Calculated properties

| Crystal | Symmetry | Theory | Average volume per atom [A^3/atom] | lab value |
|---|---|---|---|---|
| antimony selenide (Sb2Se3) | No. 160 | rev-vdW-DF2 | 27.6 | Sb2Se3 (Pnma): volume = 27.09 Å³/atom (diffraction) |